| crystal | space group | case | theory | remark | computed Eg [eV] | experiment |
|---|---|---|---|---|---|---|
| ZrIrCo4 | F-43m | +0.5% uniaxial strain along [001] | PBEsol | - | 0.00 | - |
| ZrPd2In | P4/mmm | - | HSE12s | - | 0.00 | ZrPd2In (Heusler, Fm-3m): band gap 0 eV (a metal, no gap) |
| SnSb2Se2Te2 | I-4m2 | - | HSEsol | - | 0.00 | - |
| Mg2Cd2Se3Te | C2 | - | mTASK | - | 3.48 | - |
| YLuBi2 | P4/mmm | in the unit cell of YUBi2 | r2SCAN | - | 0.00 | - |
| VAu3 | Pm-3m | uudd state | HSE06 | - | 0.00 | - |
| cubic antiperovskite Ca3GeO | Pm-3m | (001)-plane biaxial strain: +1% | HSE06 | - | 0.47 | unstrained Ca3GeO (Imma): band gap 0.8 eV (powder, diffuse reflectance) |
| Ne | Im-3m | under 2 GPa | HSE06+D3 | - | 15.12 | Ne (solid, Fm-3m) at ambient pressure: band gap 21.6 eV |
| TaRuAgO6 | P312 | - | HSE06 | - | 0.00 | - |
| HfCrIr6 | P4/mmm | - | WC | - | 0.00 | - |
| CuSnSb2 | I-42d | +0.75% biaxial strain in the (001) plane | PBEsol | - | 0.00 | - |
| 1T-TiTe2 | - | (11-20)-plane biaxial strain: -2% | LDA | - | 0.00 | unstrained TiTe2 (P-3m1): band gap 0 eV (metallic, no gap) |
| LiCrO2 | C2/m | - | evGW0@r2SCAN | - | 4.89 | - |
| L10 MnNi | - | - | LDA | - | 0.00 | MnNi (L1_0, P4/mmm): band gap 0 eV (a metal, no gap) |
| C16H6S6 | C2/c | at 0.5 GPa | rVV10 | - | 1.31 | - |
| Cs2TaOBr5 | I4mm | in the unit cell of Cs2TaOCl5 | PBEsol | - | 1.67 | - |
| CSe2 | P42/mnm | under 1 GPa | rVV10 | - | 1.59 | - |
| SrTaH7 | P21/m | at 6 GPa | rSCAN | - | 1.50 | - |
| Al2O3 | Pna21 | - | DD-r2SCANH | - | 8.88 | Al2O3 (α, R-3c): band gap 8.8 eV (direct) |
| Pb3Sn2S2Te3 | R3m | - | HSE06 | - | 0.60 | - |
| CaPdSn4 | Cmcm | - | r2SCAN | - | 0.00 | - |
| Cs2YScSe4 | P-3m1 | - | r2SCAN | - | 1.97 | - |
| CaZrSe3 | Pnma | in the unit cell of SrZrSe3 | HSE03 | - | 1.04 | - |
| AgCu2Al4 | R-3m | at 4 GPa | LDA | - | 0.00 | - |
| Mg2GeO4 | C2/m | in the unit cell of Mg2SnO4 | mTASK | doubtful: a control may not isolate what it is meant to, or may not be quite as described | 4.85 | Mg2GeO4 (spinel, Fd-3m): optical gap 5.1 eV (film, spectroscopic ellipsometry) |
| MnAl | Pm-3m | +0.75% [111] uniaxial strain | HSE06 | - | 0.00 | - |
| C6I6 | P21/c | (001)-plane biaxial strain: -2.25% | TPSSh | - | 1.83 | - |
| Zr8OsRu | P-1 | -0.8% [001] uniaxial strain | HISS | - | 0.00 | - |
| Si3GeC2 | Cmc21 | -0.5% [100] uniaxial strain | HSEsol | - | 1.86 | - |
| Zn2CrS4 | P1 | - | r2SCAN+rVV10 | not the ground state | 0.00 | - |
| SrTiV2O8 | P-3 | on the lattice of SrGeV2O8 | optB88-vdW | - | 2.79 | - |
| Ti3Pd2PtIn3 | P-62m | - | v2-sregTM | - | 0.00 | - |